{"compound": "NiCu", "space_group": "Pm-3m", "method": "mBEEF", "electronic density of states near the Fermi level (within about 0.2 eV) [states/eV per atom]": 0.842, "Fermi velocity averaged over the Fermi surface [10⁵ m/s]": 3.344, "spin polarisation near the Fermi level [%]": -65.52, "largest local spin magnetic moment μ_spin [μB]": 0.414}
{"compound": "Nb-Co-Ni-Cu compound NbCoNiCu", "space_group": "Pmmm", "method": "hybrid DFT (HSE06)", "compression modulus [GPa]": 211}
{"compound": "chromium iron silicide (CrFe2Si3)", "space_group": "Cmmm", "method": "DFT (r2SCAN)", "isotropic Poisson ratio (VRH)": 0.231, "longitudinal sound velocity v_l (polycrystalline) [km s⁻¹]": 7.838, "isotropic aggregate V_S [km s⁻¹]": 4.638, "θ_D from the mean sound velocity [K]": 640.4}
{"compound": "mercury zinc telluride (Hg3Zn4Te7)", "space_group": "R3m", "system": "R3m order with 29% unlike pairs", "method": "hybrid DFT (HSE06)", "remark": "doubtful: it includes the strain energy of another functional's geometry", "energy relative to the R3m ordering with 43% unlike pairs [meV atom⁻¹]": 0.446}
{"compound": "Rb2CrCl2Br2", "space_group": "I4/mmm", "system": "spins ferromagnetic", "method": "DFT (PBEsol)", "electronic density of states near the Fermi level (within about 0.4 eV) [states/eV per atom]": 0.148, "spin polarisation near the Fermi level [%]": 100, "largest local spin magnetic moment μ_spin [μB]": 3.634}
{"compound": "yttrium vanadium oxide (YVO3)", "space_group": "Pm-3m", "method": "DFT (r2SCAN)", "electronic density of states near the Fermi level (within about 0.2 eV) [states/eV per atom]": 0.620, "spin polarisation near the Fermi level [%]": 95.92}
{"compound": "Ba2AlSiP", "space_group": "P21/m", "method": "DFT (PBEsol)", "volume per atom [Å^3/atom]": 31}
{"compound": "MnNiGa4", "space_group": "P4/mmm", "method": "BEEF-vdW", "electronic density of states near the Fermi level (within about 0.2 eV) [states/eV per atom]": 0.503, "spin polarisation near the Fermi level [%]": -17.53, "largest local spin magnetic moment μ_spin [μB]": 2.371}
{"compound": "C6H10N22O4", "space_group": "P-1", "experiment": "volume 10.11 Å³/atom (173 K, diffraction)", "method": "r2SCAN+D3(BJ)", "volume per atom [Å^3/atom]": 10}
{"compound": "C6HF5O", "space_group": "Cc", "system": "-2% uniaxial strain along [100]", "method": "r2SCAN+D3(BJ)", "lattice parameter a [Å]": 20.73, "length of lattice vector b [Å]": 5.699, "cell length c [Å]": 16.13, "mass per unit volume [g cm⁻³]": 2.136, "mean nearest-neighbor separation [Å]": 1.280, "min. O–1NN distance [Å]": 0.968}
{"compound": "BN", "space_group": "P-6m2", "system": "+3% uniaxial strain along [1-100]", "method": "hybrid DFT (HSE06)", "effective mass of electrons [m_0]": 0.70}
{"compound": "ordered WSSe0.5Te0.5", "space_group": "P3m1", "method": "GLLB-SC", "calculated smallest valence-to-conduction band gap at the same k-point [eV]": 1.520}
{"compound": "niobium cobalt germanide (NbCo3Ge2)", "space_group": "P4/mmm", "method": "MACE-MPA-0 (machine-learned potential)", "formation energy from the elements [eV per atom]": -0.2}
{"compound": "In2GaAl2P5", "space_group": "I-4m2", "method": "MACE-MPA-0 (machine-learned potential)", "remark": "without LO-TO splitting", "maximum zone-center phonon frequency (no LO-TO splitting) [cm-1]": 415}
{"compound": "Nb-Ag compound NbAg3", "space_group": "P4/nmm", "system": "-0.5% uniaxial strain along [001]", "method": "PET-OMat-S (machine-learned potential)", "strain energy per atom [meV atom⁻¹]": 0.105, "σ (uniaxial, tension positive) [GPa]": -0.372}
{"compound": "Co-Ir-Al compound CoIr6Al", "space_group": "P4/mmm", "method": "DFT (r2SCAN)", "remark": "doubtful: it includes the strain energy of another functional's geometry", "formation energy from the elements [eV per atom]": -0.2}
{"compound": "LuFeC2", "space_group": "P4/nmm", "method": "rVV10", "electronic density of states near the Fermi level (within about 0.2 eV) [states/eV per atom]": 0.471, "spin polarisation near the Fermi level [%]": -50.21, "largest local spin magnetic moment μ_spin [μB]": 1.029, "magnetocrystalline anisotropy energy (positive for an easy axis) [meV atom⁻¹]": 0.005, "MAE per unit volume (positive for easy-axis anisotropy) [MJ/m³]": 0.065, "orbital moment of the most magnetic element [μB]": 0.028}
{"compound": "Fe-Sn compound FeSn2", "space_group": "Fddd", "system": "spins ferromagnetic", "experiment": "FeSn2 (I4/mcm): volume 18.92 Å³/atom (295 K, diffraction)", "method": "hybrid DFT (HSE06)", "remark": "doubtful", "volume per atom [Å^3/atom]": 20}
{"compound": "UPSe", "space_group": "P4/nmm", "experiment": "volume 21.30 Å³/atom (diffraction)", "method": "DFT (r2SCAN)", "volume per atom [Å^3/atom]": 22}
{"compound": "yttrium ruthenium zinc germanide (Y3RuZn3Ge2)", "space_group": "P-62m", "method": "DFT (PBEsol)", "electronic density of states near the Fermi level (within about 0.2 eV) [states/eV per atom]": 0.475, "G_Hill [GPa]": 51.43, "E_Hill [GPa]": 130.5, "C11 [GPa]": 144.7, "C12 [GPa]": 46.73, "C13 [GPa]": 80.61}
{"compound": "L10 NiFe", "system": "+1.5% uniaxial strain along [100]", "experiment": "unstrained Fe0.5Ni0.5 (alloy, Fm-3m): ordered moment 2.54 μB (single crystal, for Fe, 300 K, disordered, neutron scattering)", "method": "DFT (r2SCAN)", "remark": "not the ground state", "electronic density of states near the Fermi level (within about 0.4 eV) [states/eV per atom]": 0.841, "spin polarisation near the Fermi level [%]": 4.06, "largest local spin magnetic moment μ_spin [μB]": 2.961}
{"compound": "MgAu2GeSe4", "space_group": "I-42m", "method": "DFT (PBEsol)", "volume per atom [Å^3/atom]": 25}
{"compound": "Ba2SrZr2SnO9", "space_group": "P-3m1", "method": "SCAN", "effective mass of electrons [m_0]": 0.80}
{"compound": "B8 BeSe", "system": "at 4 GPa", "method": "HLE16", "effective mass of electrons [m_0]": 0.40}